Measurements on Ni2HfAl (Fm-3m) find a formation enthalpy of -232.8 kJ/mol (high-temperature direct synthesis calorimetry). Calculations on Heusler Ni₂HfAl with PET-OMATPES (a learned potential that was trained on r2SCAN), at its own relaxed structure and not DFT's yield a ΔEf of -0.64 eV/atom.